GGA-PBEsol gives a (0 0 1)-oriented surface of Li4NH (I4_1/a) (7.4 Å thick layer) a γ_surf of 0.87 J m-2. SevenNet-l3i5 (machine-learned potential) gives a (1 1 0)-oriented surface of ZnSnMg2O4 (I4mm) (8.7 Å thick layer) a γ_surf of -0.06 J m-2. PET-OMAD-S+D3(BJ) (machine-learned potential) gives the (11-20) surface of LaYO3 (P3m1) (3.8 Å film) a γ_surf of 1.25 J m-2. r²SCANh gives the point defect Sn(Al) in chalcopyrite AlAgTe2 (Sn doping level: 10%) a theoretical widest DOS gap near the Fermi level E_F of 0.714 eV, a theoretical energy separation between the highest filled and lowest empty states of 0.683 eV, a net μ_spin per cell of 1 μ_B and a largest local magnetic moment (spin contribution) of 0.122 μ_B. As measured, undoped AlAgTe2 (I-42d) has a band gap of 2.27 eV (300 K, room-temperature measurement quoted from Tell et al.). GGA-PBEsol gives the point defect Bi(Hf) (5-fold site) in Hf4N3 (I4/mmm) (Bi doping level: 5%) an a of 4.536 Å, a unit cell dimension c of 9.007 Å, an average bond length at the dopant site (5 nearest neighbors) of 2.610 Å and a volume change per atom of 2.373 %. GGA-PBE predicts that a (0 1 0)-oriented surface of ordered In0.6Al0.4P0.2As0.8 (Cm) (8.4 Å thick layer) has an average nearest-neighbour interatomic distance of 2.488 Å, a height difference between the highest and lowest nuclei in the film of 7.029 Å and a minimum distance between any two atoms of 2.343 Å. GGA-PBEsol predicts that a (0 1 0)-oriented surface of Nb2O5 (Pmmn) (6.4 Å thick layer) has a γ_surf of 0.74 J m-2. GGA-PBEsol gives the point defect As(P) in ordered InP0.5Sb0.5 (R3m) (1 in every 7 substituted) (remark: doubtful: it includes the strain energy of another functional's geometry) a substitutional energy of -0.05 eV. r2SCAN meta-GGA gives ordered AlP0.2As0.6Sb0.2 (R3m) an a of 4.055 Å and a unit cell dimension c of 49.76 Å. PET-OMAD-S (machine-learned potential) gives InGa3PBiSb2 (Cm) a formation energy per atom of -0.07 eV/atom. vdW-DF-cx predicts that a two-dimensional (2D) nanosheet of BAs (P6_3/mmc) (number of layers: 4) has a theoretical VBM–CBM gap of 0.00 eV. Measurements on bulk BAs (cubic (zinc blende), F-43m) find a band gap of 1.82 eV (single crystal, 300 K, UV-visible absorption). MS2 gives Zr4CN3 (Pm-3m) a density of states within about 0.4 eV of the Fermi energy of 0.275 states/eV per atom. GGA-PBEsol gives a (11-20)-oriented surface of GaInNAs (R3m) (3.6 Å thick layer) an ionization potential (IP) of 5.25 eV. HSE06 hybrid DFT predicts that the point defect Cd(As) in a sheet of AsI3 (1 in every 8 substituted) (remark: doubtful) has a net μ_spin per cell of 1 μ_B. GGA-PBEsol predicts that the point defect Y(Zr) (site 1 of 2) in ordered Hf0.25Zr0.75O2 (P-4m2) (Y doping level: 16.7%) (remark: doubtful) has a net μ_spin per cell of 0.003 μ_B and a largest local magnetic moment (spin contribution) of 0.001 μ_B. LAK predicts that a two-dimensional (2D) nanosheet of ordered SbSBr0.5I0.5 has an ionization potential (IP) of 5.78 eV. GGA-PBE predicts that the (100) surface of YNbO4 (P21) (5.2 Å film) has an ionization potential (IP) of 6.78 eV. GGA-PBEsol predicts that Mg2AgLa (Fm-3m) has a max. Γ phonon freq. (computed cell) of 230.0 cm^-1, a Poisson's ratio ν_H in the Hill approximation of 0.337, an isotropic aggregate V_P of 3.718 km s⁻¹, a polycrystalline transverse sound velocity of 1.846 km s⁻¹ and an elastic-constant Debye temperature T_D of 217.0 K. PBE+D3(BJ) predicts that the point defect In(V) in VWS2Te2 (P-6m2) (1 in every 4 substituted) has an a of 3.267 Å, a unit cell dimension c of 13.54 Å, an average bond length at the dopant site (6 nearest neighbors) of 2.867 Å and a volume change per atom of 3.834 %. r2SCAN meta-GGA gives AlGa2As3 (Cc) a ρ of 4.749 g/cc, an average nearest-neighbour interatomic distance of 2.452 Å, an a of 11.99 Å, a unit-cell parameter b of 6.925 Å, a unit cell dimension c of 7.708 Å and a conventional unit cell angle β of 121.2 deg. GGA-PBEsol predicts that a neutral Ti vacancy (next to 2 C and 4 N) in Ti4CN3 (Pm-3m) (32-atom cell, from the pure elements) has an E_f of 5.25 eV. PET-OMat-S (machine-learned potential) predicts that a (1 0 0)-oriented surface of ordered Ga0.5Al0.5As (Pmn2_1) (4.1 Å thick layer) has a γ_surf of 0.49 J m-2. revTPSS gives the neutral point defect Vac(Al) (site 2 of 4) in Al2InN3 (Cm) (36-atom cell, μ_i = μ_i(pure element)) (remark: doubtful: it includes the strain energy of another functional's geometry) an E_f of 9.06 eV. DFT-LDA gives ordered Ta3Sn0.5Ge0.5 (Pm-3) (remark: doubtful) a density of states within about 0.4 eV of the Fermi energy of 0.897 states/eV per atom.